DFT results

## TaSi2 (Fddd), (001) surface, 10.8 Å film
DFT-PBE results
theoretical VBM–CBM gap: 0.00 eV
observed: bulk TaSi2 (P6222): band gap = 0 eV (a metal, no gap)

## Si2CGe (P-4m2)
revPBE+D3(BJ) results
DOS near EF (about ±0.4 eV): 0.179 states/eV per atom

## In, (111) film, about 8 Å thick
DFT-PBE results
remark: doubtful
DOS near EF (about ±0.2 eV): 0.448 states/eV per atom

## AlGa2N3(11-20) surface (P3m1), 9.5 Å film
DFT (LDA) results
theoretical VBM–CBM gap: 1.96 eV
observed: AlGa2N3 (alloy, P63mc): band gap = 4.09 eV (film, photoluminescence peak)

## ZrSiC2 (P3m1), As substitutional on C (As_C) (site 2 of 6), 1 in 24
DFT-PBEsol results
lattice parameter a: 3.323 Å
cell parameter along the c axis: 16.91 Å
⟨d⟩ from the doped site to its 4 NNs: 2.289 Å
change in average atomic volume: 2.729 %

## ZrHfN2 (C2/m), O substitutional on N (O_N) (next to 2 Hf and 4 Zr), 25% O
WC results
DOS near EF (about ±0.4 eV): 0.344 states/eV per atom

## Ru6MoW (P-6m2), neutral W on the Ru site (W_Ru) (site 1 of 2), 24-atom cell, from the pure elements
DFT-PBEsol results
E_form: 0.42 eV

## yttrium monoantimonide (F-43m), Ca substitutional on Y (Ca_Y), 1 in 16
SevenNet-l3i5 (machine-learned potential) results
substitutional energy: -0.69 eV

## Sn4SeS3Te4, sheet
MACE-MPA-0 (machine-learned potential) results
mixing energy relative to isostructural SnSeTe and SnSTe sheets: 0.569 meV/atom

## H2ZnO2 (P-3m1), sheet, 2 layers
revPBE+D3(BJ) results
conduction band minimum below the vacuum level: 0.95 eV

## Hf2Si3C5 (P3m1), B substitutional on C (B_C) (site 5 of 5), 1 in 15
DFT-PBEsol results
substitutional energy: 1.43 eV

## Pt3Ta(100) surface (Pmmn), 9.1 Å film
DFT-PBEsol results
work function: 5.14 eV

## Ni3Si (Pm-3m), (111) surface, 10.1 Å film
DFT-PBEsol results
DOS near EF (about ±0.2 eV): 0.961 states/eV per atom

## titanium monosilicide, film with its surfaces parallel to the (001) planes, about 10 Å thick
AM05 results
DOS near EF (about ±0.2 eV): 0.859 states/eV per atom

## Bi2SeTe2 (R3m), sheet, 1 layer
hybrid DFT (HSE06) results
theoretical VBM–CBM gap: 1.59 eV
observed: bulk Bi2SeTe2 (kawazulite, rhombohedral tetradymite-type, R-3m): band gap = 0.3 eV (single crystal, 295 K, infrared reflectance with Kramers-Kronig analysis)

## MoCrN2 (P6_3/mmc)
PET-OMat-S (machine-learned potential) results
ΔHf: -0.50 eV/atom

## SnPbZr6O8F12 (F-43m)
DFT-PBEsol results
crystallographic density Dx: 6.328 g/cc
avg. NN distance rNN: 2.176 Å
lattice parameter a: 10.89 Å
average bond length from Pb to its 4 closest atoms: 2.535 Å
average bond length from Sn to its 4 closest atoms: 2.497 Å

## theta-aluminium oxide(001) surface, 16.5 Å film
DFT (r2SCAN) results
VBM depth below vacuum: 6.85 eV

## Re2Na2AsP (P4mm), under +3% of biaxial strain in the (001) plane
DFT-PBE results
DOS near EF (about ±0.4 eV): 0.577 states/eV per atom

## niobium metal, neutral N at an interstitial site (N_i), 32-atom cell
DFT-PBEsol results
DOS near EF (about ±0.4 eV): 1.122 states/eV per atom

## Ti2CN (R-3m), (11-20) surface, 7.5 Å film
DFT-PBEsol results
γ_surf: 3.46 J/m^2

## Ca2Si2As2PBr3 (Cm)
WC results
remark: doubtful: it includes the strain energy of another functional's geometry
mixing energy relative to Ca2Si2As3Br3 and Ca2Si2P3Br3 in the Cm structure: 0.084 meV/atom

## ferroelectric LiTaO3 (R3c), (11-20) surface, 7.7 Å film
PBE0@PBE results
conduction band minimum below the vacuum level: 2.93 eV

## GeFe2O4 (Fd-3m)
DFT (r2SCAN) results
theoretical VBM–CBM gap: 0.00 eV
observed: optical gap = 2.3 eV (spinel, single crystal, approximate, optical absorption edge)

## InAl2ScY2N6 (C2/m)
DFT (r2SCAN) results
V/N: 11.8 Å3/atom

## Ag2NiPd(110) surface (Pmmm), 6.9 Å film
DFT-PBE results
DOS near EF (about ±0.2 eV): 1.034 states/eV per atom
spin polarisation in the vicinity of the Fermi level: -69.46 %
largest local magnetic moment (spin contribution): 0.674 Bohr magnetons

## GaInPAs(010) surface (Cm), 4.1 Å film
HSE06@PBE results
conduction band minimum below the vacuum level: 3.40 eV

## Zn2NiPt, film with its surfaces parallel to the (110) planes, about 9 Å thick ({101} on the underlying tetragonal axes), with Co for the outermost Ni
DFT-PBEsol results
theoretical VBM–CBM gap: 0.00 eV

## iron diantimonide(010) surface (Pnnm), 6.4 Å film
DFT-PBE results
remark: doubtful
DOS near EF (about ±0.2 eV): 0.649 states/eV per atom

## GeTiO3, two-dimensional crystal
DFT (LDA) results
conduction band minimum below the vacuum level: 4.21 eV

## Al3GaMg2O8 (R-3m), Ge substitutional on Al (Ge_Al), 1 in 6
DFT (r2SCAN) results
remark: doubtful
total magnetization of the cell: 0.360 Bohr magnetons
largest local magnetic moment (spin contribution): 0.086 Bohr magnetons

## lithium aluminum disulfide (R3m)
DFT-PBE results
isotropic shear modulus μ (Hill approximation): 19.06 GPa
Hill-averaged Young's modulus: 49.23 GPa
single-crystal elastic constant C11: 88.72 GPa
single-crystal elastic constant C12: 35.52 GPa
single-crystal elastic constant C13: 17.66 GPa